Calculated properties

crystal	symmetry	case	theory	remark	result	experiment
BaCa2Sb2	P-3m1	-	RPBE	-	calculated band gap 1.21 eV	-
1T-TiSe2	P-3m1	at 6 GPa	rev-vdW-DF2	-	density of states within about 0.2 eV of the Fermi level 0.333 states/eV per atom; mean Fermi velocity 4.546 10⁵ m/s	-
PdRuSi	Amm2	-	DFT-PBEsol	-	density 9.541 g/cm³; mean distance to the nearest neighbour 2.367 Å; lattice constant a 3.769 Å; lattice constant b 11.09 Å; lattice constant c 5.884 Å; mean distance from the Ru site to its first shell of neighbours 2.680 Å	-
SrRuO3	I4/mcm	-1.6% biaxial strain in the (100) plane	DFT-PBE	-	volume 12.2 Å³/atom	unstrained SrRuO3 (Pnma): volume = 12.08 Å³/atom (diffraction)
Fe2Co3Cu3	P4mm	-	DFT-PBE	-	density of states within about 0.2 eV of the Fermi level 0.846 states/eV per atom; spin polarisation near the Fermi level -60.42 %; largest spin moment on one atom 2.721 μB	-
orthorhombic silicon(IV) selenide	-	-1.5% biaxial strain parallel to (100)	r2SCAN+D3(BJ)	-	lowest optical phonon at the zone centre (negative if imaginary) 52.05 cm⁻¹	-
LaCu3Sn2	P6/mmm	-	PBE+rVV10L	-	density of states within about 0.2 eV of the Fermi level 0.509 states/eV per atom	-
NaLiNbO2	P3m1	-	LDA (VWN)	-	density of states within about 0.2 eV of the Fermi level 0.341 states/eV per atom	-
BaScGeH	P-6m2	-	PET-MAD-S 1.6+D3(BJ) (machine-learned potential)	without LO-TO splitting	highest zone-center phonon frequency 844 cm-1	-
ZrHfO4	P21/c	uniaxially strained by -2.25% along [001]	MACE-MPA-0+D3(BJ) (machine-learned potential)	-	volume 12.8 Å³/atom	-
Ti2Pt2GeSi	Pmn21	uniaxial ε_[010] = +1%, ε⊥ = 0	DFT (r2SCAN)	doubtful: the average over energy may be far from the value at the Fermi level itself, and can even change the other way	density of states within about 0.4 eV of the Fermi level 0.389 states/eV per atom	-
2H-gallium(III) phosphide	-	uniaxially strained by -1.2% along [11-20]	PET-OMAD-S (machine-learned potential)	-	energy relative to the unstrained cell 1.148 meV/atom; uniaxial stress, positive in tension -1.511 GPa	-
MoMn3O8	P2/m	-	SevenNet-l3i5 (machine-learned potential)	-	bulk modulus 149 GPa	-
BaSr2O3	P-3m1	-1% uniaxial strain along [0001]	RPBE	-	energy relative to the unstrained cell 0.711 meV/atom; uniaxial stress, positive in tension -1.184 GPa	-
CsCl-type MgY	-	CsCl-type starting geometry	DFT-PBEsol	-	density of states within about 0.4 eV of the Fermi level 1.050 states/eV per atom; shear modulus (Hill average) 20.99 GPa; Young's modulus (Hill average) 54.22 GPa; elastic constant C11 53.61 GPa; elastic constant C12 38.30 GPa; elastic constant C44 40.06 GPa	shear modulus = 26.8 GPa (Voigt average from measured stiffnesses), C11 = 53.3 GPa, C12 = 36.4 GPa, C44 = 39 GPa
GaB5N3Sb3	P-6m2	-	PET-OMat-S (machine-learned potential)	doubtful: it includes the strain energy of another functional's geometry	formation energy 1.22 eV/atom	-